Calculations on W (Im-3m) (-1.5% biaxial strain in the (001) plane) with EAM (force field) yield a volume of 15.6 A^3/atom. Experiment gives unstrained W (Im-3m) a volume of 15.85 Å³/atom (diffraction).

With rigid-ion Morse (force field), we obtain for BST50 (I4mm, No. 107) (remark: doubtful) a volume of 12.5 A^3/atom.

With DFT (PBEsol), we obtain for FeRh2Ni (P-6m2) (on the lattice of FeCo2Ni) a net spin moment of 0.37 μ_B/atom.

With DFT (PBE), we obtain for Ga3AlP4 (Amm2, No. 38) (+1% isotropic strain within the (001) plane) a hole eff. mass (directional harmonic avg.) of 0.227 mₑ, an energy difference ΔE with respect to the unstrained lattice of 1.655 meV per atom and an average in-plane stress (tensile positive) of 1.268 GPa.

Calculations on K2PtSeS (Pmmm, No. 47) (-2.4% biaxial strain in (001), no Poisson relaxation) with DFT-LDA yield a mean nearest-neighbor separation of 2.690 Å, a shortest bond length from Pt to its first coordination sphere of 2.344 Å and a maximum first-shell Pt–neighbour separation r_max of 2.423 Å.

With PET-OMat-S (machine-learned potential), we obtain for Y3ScAu4 (Im-3m) a B0 of 86 GPa.

With optB88-vdW, we obtain for Co2Ni3Si10 (I4/mmm, No. 139) (-1.5% isotropic strain within the (001) plane) a density of states within about 0.4 eV of the Fermi energy of 0.213 states/eV per atom.

Calculations on SrCaAsI (Pmm2, No. 25) (+0.5% isotropic strain within the (001) plane) with optB88-vdW yield a hole eff. mass (directional harmonic avg.) of 0.850 mₑ.